First-principles data

scheelite-type ScVO4 by r2SCAN meta-GGA => bulk modulus 175 GPa; vs experiment: ScVO4 (zircon, I41/amd): bulk modulus = 178 GPa (300 K, high-pressure powder XRD)
NaCd2InSe4 (space group No. 121) by PET-MAD-S 1.6 (machine-learned potential) => bulk modulus 39 GPa
BeCd2STe2 (space group No. 8) by PET-OMAD-S (machine-learned potential) => bulk modulus 51 GPa
TaZr3C2N2 (space group No. 65) by PET-OMAD-S (machine-learned potential) => bulk modulus 246 GPa
Sr2Li2MgO2Se2 (space group No. 139) by DFT (PBEsol) => bulk modulus 61 GPa
Ca4SeSF4 (space group No. 65) by DFT (PBEsol) => bulk modulus 67 GPa
Cd2YSbO6 (space group No. 146) by MACE-MPA-0 (machine-learned potential) => bulk modulus 139 GPa
ZrSn2O6 (space group No. 162) by LDA+U => bulk modulus 195 GPa
MgCd4Se3S2 (space group No. 5) by DFT (PBEsol) => bulk modulus 54 GPa
LaZnCu4 (space group No. 216) by DFT (PBEsol) => bulk modulus 106 GPa
Ti6HfAl (space group No. 187) by DFT (PBEsol) => bulk modulus 116 GPa
CaZnSi (space group No. 12) by PET-MAD-S 1.6 (machine-learned potential) => bulk modulus 63 GPa